Calculated properties

compound & symmetry & case & measured & method & result \\
\hline
SiC & P-6m2 & at 3 GPa & SiC (6H, P63mc) at ambient pressure: density 3.22 g/cm³ (ceramic, hot pressed, 92% 6H with minor other polytypes, minimal porosity) & r²SCAN+rVV10 & lattice constant a 3.068 Å; lattice constant c 6.350 Å; density 2.572 g/cm³; mean distance to the nearest neighbour 1.771 Å; shortest distance from Si to its first shell of neighbours 1.771 Å; longest distance from Si to its first shell of neighbours 1.771 Å \\
CaZnGa$_2$Al & I$\bar{4}$m2, #119 & (001) plane strained biaxially by -1.5% & - & r2SCAN meta-GGA & lattice constant a 4.097 Å; lattice constant c 11.11 Å; density 4.845 g/cm³; mean distance to the nearest neighbour 2.643 Å; shortest distance from Zn to its first shell of neighbours 2.564 Å; longest distance from Zn to its first shell of neighbours 2.564 Å \\
Mg2SiSe4 & I-42m & - & - & r2SCAN meta-GGA & lattice constant a 6.160 Å; lattice constant c 9.982 Å; density 3.442 g/cm³; mean distance to the nearest neighbour 2.364 Å; mean distance from Se to its nearest neighbour 2.277 Å \\
Al$_2$SeSCl$_2$ & P$\bar{1}$, #2 & - & - & HSE06+D3 & lattice constant a 7.336 Å; lattice constant b 7.553 Å; lattice constant c 7.430 Å; density 2.463 g/cm³; mean distance to the nearest neighbour 2.178 Å \\
ZnTeO4 & P2/c & at 12 GPa & - & HSE06 hybrid DFT & lattice constant a 4.593 Å; lattice constant b 5.516 Å; lattice constant c 4.944 Å; density 6.824 g/cm³; mean distance to the nearest neighbour 1.887 Å; shortest distance from Zn to its first shell of neighbours 1.985 Å \\
stannite Cu2MnSnSe4 & I-42m & +2% biaxial strain in the (001) plane & unstrained Cu2MnSnSe4 (tetragonal, I-42m): a = 5.764 Å, density 5.42 g/cm³ (experimental density) & r2SCAN meta-GGA & lattice constant a 5.879 Å; lattice constant c 11.11 Å; density 5.332 g/cm³; mean distance to the nearest neighbour 2.466 Å; shortest distance from Cu to its first shell of neighbours 2.430 Å; longest distance from Cu to its first shell of neighbours 2.430 Å \\
PdPtAuCu$_2$ & Cm, #8 & under 5 GPa & - & r2SCAN meta-GGA & lattice constant a 8.267 Å; lattice constant b 3.899 Å; lattice constant c 5.776 Å; density 14.96 g/cm³; mean distance to the nearest neighbour 2.602 Å; shortest distance from Pt to its first shell of neighbours 2.597 Å \\
Si$_4$C$_3$Ge & P$\bar{4}$3m, #215 & under 3 GPa & - & r2SCAN meta-GGA & lattice constant a 4.633 Å; density 3.691 g/cm³; mean distance to the nearest neighbour 1.983 Å; shortest distance from Ge to its first shell of neighbours 2.185 Å; longest distance from Ge to its first shell of neighbours 2.185 Å; change in volume -1.746 % \\
BaHfAs2O8 & C2/m & at 8 GPa & - & r2SCAN meta-GGA & lattice constant a 7.840 Å; lattice constant b 5.517 Å; lattice constant c 7.668 Å; density 5.993 g/cm³; mean distance to the nearest neighbour 1.784 Å; longest distance from O to its first shell of neighbours 1.690 Å \\
Cd$_3$Zn$_4$Se$_7$ & R3m, #160 & - & - & HSE06 hybrid DFT & lattice constant a 4.156 Å; lattice constant c 71.86 Å; density 5.338 g/cm³; mean distance to the nearest neighbour 2.515 Å; shortest distance from Cd to its first shell of neighbours 2.611 Å; longest distance from Cd to its first shell of neighbours 2.649 Å \\
Gd$_2$BiO$_2$ & I4/mmm, #139 & (001) plane strained biaxially by +2% & unstrained Gd2BiO2 (I4/mmm): a = 3.918 Å (powder) & DFT (PBEsol) & lattice constant a 3.948 Å; lattice constant c 13.30 Å; density 8.898 g/cm³; mean distance to the nearest neighbour 2.521 Å; shortest distance from Gd to its first shell of neighbours 2.258 Å; longest distance from Gd to its first shell of neighbours 2.258 Å \\
AuInTe$_2$ & P1, #1 & - & - & r2SCAN meta-GGA & lattice constant a 4.698 Å; lattice constant b 7.433 Å; lattice constant c 7.594 Å; density 7.223 g/cm³; mean distance to the nearest neighbour 2.689 Å; mean distance from Te to its 3 nearest neighbours 2.783 Å \\
YScIn$_2$N$_4$ & P4/mmm, #123 & - & - & r2SCAN meta-GGA & lattice constant a 4.684 Å; lattice constant c 4.711 Å; density 6.741 g/cm³; mean distance to the nearest neighbour 2.342 Å; shortest distance from Y to its first shell of neighbours 2.342 Å; longest distance from Y to its first shell of neighbours 2.355 Å \\
Nb5Ga & P2/m & -1.5% uniaxial strain along [100] & - & r2SCAN meta-GGA & lattice constant a 4.405 Å; lattice constant b 3.463 Å; lattice constant c 7.199 Å; density 8.484 g/cm³; mean distance to the nearest neighbour 2.796 Å; shortest distance from Nb to its first shell of neighbours 2.789 Å \\
LaAgMo$_2$O$_8$ & I$\bar{4}$, #82 & (001) plane strained biaxially by +1.5% & - & r2SCAN meta-GGA & lattice constant a 5.452 Å; lattice constant c 11.42 Å; density 5.543 g/cm³; mean distance to the nearest neighbour 1.899 Å; shortest distance from O to its first shell of neighbours 1.777 Å; longest distance from O to its first shell of neighbours 1.780 Å \\
cubic SnO$_2$ & Pa$\bar{3}$, #205 & - & SnO2 (P42/mnm): density 7 g/cm³ (288 to 298 K) & r2SCAN meta-GGA & lattice constant a 5.101 Å; density 7.543 g/cm³; mean distance to the nearest neighbour 2.083 Å \\
K2TeBr4I2 & I4/m & -3% biaxial strain in the (001) plane & - & r2SCAN meta-GGA & lattice constant a 7.408 Å; lattice constant c 11.82 Å; density 3.991 g/cm³; mean distance to the nearest neighbour 2.950 Å; shortest distance from Br to its first shell of neighbours 2.715 Å; longest distance from Br to its first shell of neighbours 2.715 Å \\
TiMoS$_4$ & R3m, #160 & -1.6% [1$\bar{1}$00] uniaxial strain & - & r²SCAN+D3(BJ) & lattice constant a 3.210 Å; lattice constant c 36.29 Å; density 4.141 g/cm³; mean distance to the nearest neighbour 2.400 Å; shortest distance from Mo to its first shell of neighbours 2.402 Å; longest distance from Mo to its first shell of neighbours 2.418 Å \\
TaNb$_4$CN$_4$ & P3m1, #156 & - & - & r2SCAN meta-GGA & lattice constant a 2.969 Å; lattice constant c 14.36 Å; density 9.402 g/cm³; mean distance to the nearest neighbour 2.220 Å \\
Lu$_2$IrNi$_3$ & R$\bar{3}$m, #166 & - & - & r2SCAN meta-GGA & lattice constant a 4.952 Å; lattice constant c 12.78 Å; density 13.18 g/cm³; mean distance to the nearest neighbour 2.637 Å \\
Be$_2$HgSSe$_2$ & Cmc2$_1$, #36 & - & - & r2SCAN meta-GGA & lattice constant a 11.27 Å; lattice constant b 6.616 Å; lattice constant c 6.265 Å; density 5.811 g/cm³; mean distance to the nearest neighbour 2.225 Å \\
Mg3Zr & P4/mmm & - & - & r2SCAN meta-GGA & lattice constant a 3.192 Å; lattice constant c 8.669 Å; density 3.086 g/cm³; mean distance to the nearest neighbour 3.119 Å \\
Y$_2$Ni$_2$Ga & Immm, #71 & (001) plane strained biaxially by +1.5% & - & r2SCAN meta-GGA & lattice constant a 4.233 Å; lattice constant b 5.404 Å; lattice constant c 8.141 Å; density 6.507 g/cm³; mean distance to the nearest neighbour 2.637 Å; shortest distance from Ni to its first shell of neighbours 2.488 Å \\
Au5InGe & P4/mmm & - & - & r2SCAN meta-GGA & lattice constant a 4.367 Å; lattice constant c 6.908 Å; density 14.78 g/cm³; mean distance to the nearest neighbour 2.730 Å \\